compound; space group; case; theory; remark; result; expt.
(11-20) Sn2GeSeTe2 surface; P3m1; t_film = 4.3 Å; PBEsol; -; electron affinity 3.92 eV; -
(10-10) Na2LiF3 surface; P-3m1; t_film = 11.0 Å; PBE+D4; -; computed band gap 5.08 eV; -
(001) Pt surface; -; t_film = 3.9 Å; r2SCAN; -; surface energy 2.10 J/m2; Pt (Fm-3m): mean surface energy = 2.28 J/m² (solid at melting point)
LuOF; R-3m; (0001) surface, 6.2 Å film; PBEsol; -; computed smallest direct gap 4.780 eV; -
(10-10) Hf2CO surface; R-3m; t_film = 5.6 Å; MACE-MPA-0 (machine-learned potential); -; surface energy 2.38 J/m2; -
(11-20) Zn2SeTe surface; R3m; t_film = 8.3 Å; r2SCAN; -; computed band gap 2.21 eV; bulk ZnSe0.5Te0.5 (alloy, F-43m): band gap = 2.12 eV
Cu8O3S; P-42m; neutral O vacancy (site 2 of 2), 24-atom cell; PBEsol; -; "mean outward shift of the defect site's first shell of neighbours -0.297 Å; largest shift of a host atom 0.353 Å"; -
HfSiC2; R3m; neutral Si-on-C antisite defect (next to 3 Hf and 1 Si), 28-atom host supercell; r2SCAN; doubtful: a label or description may not fit the structure that was computed; "mean outward shift of the defect site's first shell of neighbours 0.173 Å; largest shift of a host atom 0.692 Å"; -
Al5InP3As3; Pm; -; PBEsol; -; "hole mass (harmonic mean over directions) 0.267 m_e; energy of mixing from In2PAs and Al2PAs in the Pm structure 11.08 meV/atom"; -
TeO2; P4_32_12; neutral Te vacancy, 24-atom host supercell; PBE+D3(BJ); -; "computed widest gap near the Fermi level 1.270 eV; computed gap between filled and empty levels 1.270 eV"; undoped TeO2 (α, P41212): optical gap = 3.75 eV
Sn5Si3; P-43m; -; GFN1-xTB (tight binding); -; volume 28.9 Å³/atom; -
(11-20) Ga2AlAs3 surface; P3m1; t_film = 4.1 Å; PBEsol; -; electron affinity 3.72 eV; -
Cd4Se2STe; Amm2; -; PET-OMat-S (machine-learned potential); -; "transverse speed of sound in a polycrystal 1.652 km/s; elastic Debye temperature 177.0 K"; -
(100) LiCuIn4 surface; I422; t_film = 13.5 Å; PBE; -; surface energy 0.50 J/m2; -
FeCo2Ni; I-4m2; neutral Co vacancy (site 1 of 2), 32-atom host supercell; PBE; -; "density of states within about 0.4 eV of the Fermi level 1.017 states/eV per atom; spin polarisation near the Fermi level -47.05 %; net spin moment of the cell 49.27 μB; largest spin moment on one atom 2.643 μB"; -
orthorhombic CuS; Cmcm; (001) surface, 5.5 Å film; PBE; -; work function 4.88 eV; -
Bi2InSbTe6; Cm; freestanding sheet, 2-layer stack; PBE+D3(BJ); -; hole mass (harmonic mean over directions) 0.306 m_e; -
wurtzite CdS; -; -0.8% biaxial strain in the (0001) plane; LDA; -; "computed widest gap near the Fermi level 0.944 eV; computed gap between filled and empty levels 0.944 eV"; unstrained CdS (wurtzite, P63mc): band gap = 2.5 eV
matlockite-type SrFCl; -; -; PBE; -; "mean electronic relative permittivity 2.864; long-wavelength refractive index (mean over directions) 1.692; birefringence (extraordinary less ordinary index) -0.018"; electronic permittivity = 2.645 (along c), refractive index = 1.627 (tetragonal, at 589 nm, along c)
(100) CsSrBr3 surface; Pnma; t_film = 8.4 Å; revPBE+D3(BJ); doubtful: it includes the strain energy of another functional's geometry; surface energy 0.35 J/m2; -
Nb2W2S5Se3; P3m1; Bi on the S site (site 1 of 5), 1-in-15 replacement; GFN1-xTB (tight binding); -; density of states within about 0.4 eV of the Fermi level 0.588 states/eV per atom; -
(10-10) TaW2N3 surface; P-62m; t_film = 4.3 Å; PBE; doubtful: it includes the strain energy of another functional's geometry; surface energy 2.26 J/m2; -
(11-20) Hg2SSe surface; P3m1; t_film = 8.5 Å; PBEsol; -; "mean distance to the nearest neighbour 2.505 Å; distance between the film's outermost nuclei 6.990 Å; shortest distance between two atoms 2.464 Å"; -
Zn2Ga3AlO8; R-3m; neutral O vacancy (next to 3 Ga and 1 Zn), 28-atom cell, from the pure elements; MACE-MPA-0 (machine-learned potential); -; formation energy 5.27 eV; -
(11-20) In3As2Sb surface; P3m1; t_film = 6.6 Å; SevenNet-l3i5+D3(BJ) (machine-learned potential); -; surface energy 0.55 J/m2; -
(110) Li2AuGa surface; F-43m; t_film = 8.7 Å; r2SCAN; -; density of states within about 0.2 eV of the Fermi level 0.267 states/eV per atom; -
VTeSe; P3m1; freestanding sheet, 1 monolayer; LDA; doubtful: it includes the strain energy of another functional's geometry; formation energy -0.43 eV/atom; -
Al2PAs; Pm; neutral P vacancy (site 1 of 3), 24-atom supercell, elemental reference states; PET-OMat-S (machine-learned potential); -; formation energy 3.90 eV; -
(10-10) L11 PtCu surface; R-3m; t_film = 6.3 Å; PBE; -; "mean distance to the nearest neighbour 2.588 Å; distance between the film's outermost nuclei 5.263 Å; shortest distance between two atoms 2.541 Å"; -
(110) ZnTe surface; -; t_film = 8.6 Å; PBE0@PBE; -; computed band gap 3.45 eV; bulk ZnTe (cubic, F-43m): band gap = 2.2 eV (298 K)
LiBeIrCu; F-43m; -; PBEsol; -; density of states within about 0.4 eV of the Fermi level 0.261 states/eV per atom; -
SnPtS2Se2; Pm; freestanding sheet, 3-layer stack; PBE+D3(BJ); doubtful; ionization energy 5.97 eV; -